Simulation summary

hexagonal WVSe4 (space group P-6m2) by PBE+D3(BJ) → density ρ 7.809 g cm⁻³, mean nearest-neighbour (NN) spacing 2.507 Å, unit-cell edge length a 3.284 Å, lattice parameter c 12.54 Å, avg. NN distance at the V site (6 neighbors) 2.480 Å
ScIn4AlN6 (space group Cm) by PBE → distance from aluminum to the closest atom in its first coordination shell 1.923 Å, longest Al–neighbour distance in the first coordination sphere 2.004 Å
MgZnO2 (space group P3m1) by rigid-ion Morse (force field) → Voigt–Reuss–Hill shear modulus 34.33 GPa, Hill Young's modulus EH 94.85 GPa, total energy with respect to the Pmm2 structure -21.28 meV/atom
η-carbide Mn3Mo3C by PBE → unit-cell edge length a 11.10 Å
orthorhombic Bi2Se3 (space group Pnma), external pressure of 3 GPa by LDA (remark: doubtful) → hole effective mass (harmonic mean over directions) 0.336 m_0 [experimental value: Bi2Se3 (R-3m) at ambient pressure: hole mass 0.25 m_e (cyclotron mass, B perpendicular to c)]
orthorhombic Hg2Zn2SeTe3 (space group Pmm2) by SevenNet-0 (machine-learned potential) (remark: without LO-TO splitting) → highest phonon wavenumber at q = 0 (without LO–TO splitting) 160 cm^-1
Sc4InN5 (space group R-3m) by PET-OMAD-S (machine-learned potential) → Voigt–Reuss–Hill shear modulus 129.4 GPa, Hill Young's modulus EH 318.5 GPa, C11 395.7 GPa, C12 106.0 GPa, C13 97.73 GPa, C33 378.8 GPa
tetragonal CaKI3 (space group P4/mbm) by PW91 → ΔHf -1.82 eV/atom
trigonal GaInSc2O6 (space group P-3m1) by r²SCAN → hole effective mass (harmonic mean over directions) 0.775 m_0
monoclinic Al2B4N3P3 (space group Cm), -3% (001) biaxial strain by PBE+D3(BJ) → longest P–neighbour distance in the first coordination sphere 1.876 Å, out-of-plane strain normal to (001) 0.791 %
hexagonal VNb4TaN6 (space group P-6), +2% axial strain in the [1-100] direction by CHGNet 0.3.0 (machine-learned potential) → average volume per atom 11.3 Å3/atom
ZnTe (space group F-43m), +0.5% biaxial strain in the (001) plane by GW (G₀W₀@PBE) → theoretical Eg (direct) 1.899 eV [experimental value: unstrained ZnTe (F-43m): band gap 2.26 eV]